DFT results

Formula; Space group; Method; Formation energy from the elements [eV/atom]; experiment
tetragonal Mo2VO6; P42/mnm; r²SCAN; -2.28; -
cubic InEr3N; Pm-3m; r²SCAN; -1.21; -
antiperovskite InSc3C; Pm-3m; r²SCAN; -0.81; -
rhombohedral neodymium oxide fluoride; -; rev-vdW-DF2; -3.93; formation enthalpy -1202 kJ/mol (powder, 298 K, oxide melt drop solution calorimetry)
orthorhombic SnZn2SiN4; Pmn21; r²SCAN; -0.51; -
cubic RhTl3F6; Fm-3m; r2SCAN+rVV10; -1.91; -
rhombohedral Al4ZnAs4Se; R3m; HSE; -0.66; -
tetragonal InTi; P4/mmm; r²SCAN; -0.26; -